Simulation summary

| compound | space group | system | method | remark | highest zone-center phonon [cm⁻¹] | experiment |
|---|---|---|---|---|---|---|
| L12-ordered Fe3Pt | - | - | HSE06 | without LO-TO splitting | 254 | - |
| Rb3CuI2 | Immm | biaxially strained by +1.5% in the (001) plane | r²SCAN | without LO-TO splitting | 78 | - |
| C4S6 | P21/c | - | rVV10 | without LO-TO splitting | 1398 | - |
| Sc4Ru3In | P4/mmm | - | PBEsol | without LO-TO splitting | 299 | - |
| zinc molybdate | C2/c | - | HISS | without LO-TO splitting | 974 | ZnMoO4 (P2/c): highest zone-centre phonon 878 cm⁻¹ (powder, FT-Raman) |
| BaSrZnAl | R3m | - | PET-OMat-S (machine-learned potential) | without LO-TO splitting | 236 | - |
| Ta2V5 | I4/mmm | - | PET-OMAD-S (machine-learned potential) | without LO-TO splitting | 255 | - |
| TlLiZn3O4 | Cm | - | r²SCAN | without LO-TO splitting | 609 | - |